EAM (force field) predicts that intermetallic Zr₂Al (I4/mcm, tetragonal) (+1.6% biaxial strain in the (001) plane) has an energy relative to the unstrained cell of 2.998 meV/atom and a mean in-plane stress, positive in tension of 1.361 GPa.
When AlV2O4 (Fd-3m) is measured, the volume is 9.82 Å³/atom (diffraction). r2SCAN predicts that aluminum vanadium oxide (AlV₂O₄) (Fd-3m, cubic) has a volume of 10.2 Å³/atom.
HSE06@PBE gives BaH₂GeO₄ (I-42d, tetragonal) a theoretical band gap of 6.14 eV.
HSE06@PBE predicts that indium gallium aluminum nitride (InGaAl₆N₈) (Pm, monoclinic) has a theoretical smallest direct gap of 3.771 eV.
LDA (VWN) predicts that ordered Sc₀.₅In₀.₅N (R-3m, rhombohedral) has a hole mass (harmonic mean over directions) of 0.409 m_e.
r2SCAN predicts that indium niobium oxide (InNbO₄) (Cmmm, orthorhombic) (on the lattice of BiNbO4) has an electron effective mass of 0.48 m_e.
SevenNet-0 (machine-learned potential) gives In2AlAsSb2 (Imm2) a volume of 31.8 Å³/atom.
mBJ gives CdIn2Se2Te2 (C2) an electron effective mass of 0.19 m_e.
PBE+U gives sodium chromium silver oxide (NaCr₄AgO₈) (Pmmn, orthorhombic) a largest spin moment on one atom of 2.940 μB.
PBE predicts that Cr₂CN (R-3m, rhombohedral) (no spin) has a volume of 8.4 Å³/atom.
PBEsol predicts that Cd₂Zn₃S₄Se (R3m, rhombohedral) has a lattice constant a of 3.950 Å, a lattice constant c of 48.89 Å, a density of 4.737 g/cm³ and a mean distance to the nearest neighbour of 2.392 Å.
HSE06@PBE predicts that cubic CsPbBr₃ (Pm-3m, cubic) (+0.75% biaxial strain in the (001) plane) has a theoretical smallest direct gap of 1.931 eV.
GFN1-xTB (tight binding) predicts that GeSi₆C₇ (R3m, rhombohedral) (at 4.5 GPa) has a volume of 11.7 Å³/atom.
revPBE predicts that ordered InCl₀.₇₅Br₀.₂₅ (P4/mmm, tetragonal) has a theoretical smallest direct gap of 0.905 eV.
PBE gives strontium titanium niobium oxide (Sr₂TiNbO₆) (P4/mmm, tetragonal) (+0.5% uniaxial strain along [100]) a theoretical band gap of 0.00 eV.
r2SCAN gives 4H-Ag (P63/mmc) (+1.5% shear strain between [0001] and [11-20]) (remark: doubtful: the differences between the cells may be largely numerical noise or rounding) a density of states within about 0.2 eV of the Fermi level of 0.265 states/eV per atom.
PBEsol predicts that intermetallic Au₃Ag₂ (P-3m1, trigonal) has a formation energy of 0.14 eV/atom.
PBE predicts that titanium molybdenum nitride (TiMo₃N₄) (P2/m, monoclinic) has a volume of 10.0 Å³/atom.
PBE+D3(BJ) gives VPtS2Se2 (C2/m) (+3% uniaxial strain along [001], other dimensions held) a density of states within about 0.2 eV of the Fermi level of 0.396 states/eV per atom, a spin polarisation near the Fermi level of 62.23 %, a largest spin moment on one atom of 1.139 μB, an energy relative to the unstrained cell of 6.904 meV/atom and a uniaxial stress, positive in tension of 3.794 GPa.
LDA gives Al₂SbBi (R3m, rhombohedral) (remark: doubtful) a theoretical band gap of 0.48 eV.
r2SCAN+rVV10 predicts that FeCuO4 (Amm2) has a density of states within about 0.2 eV of the Fermi level of 0.515 states/eV per atom, a spin polarisation near the Fermi level of 1.17 % and a largest spin moment on one atom of 1.822 μB.
PBE predicts that chromium iron silicide (Cr₃FeSi₄) (R3, rhombohedral) has a formation energy of -0.34 eV/atom.
MACE-MPA-0 (machine-learned potential) predicts that Ba3HfTi2O9 (P-3m1) has a volume of 13.7 Å³/atom.
PBE predicts that In₃GaPAs₃ (Pm, monoclinic) has a lattice constant a of 6.992 Å, a lattice constant b of 4.243 Å, a lattice constant c of 7.367 Å, a density of 5.090 g/cm³, a mean distance to the nearest neighbour of 2.543 Å and a β of the conventional cell of 90.00 °.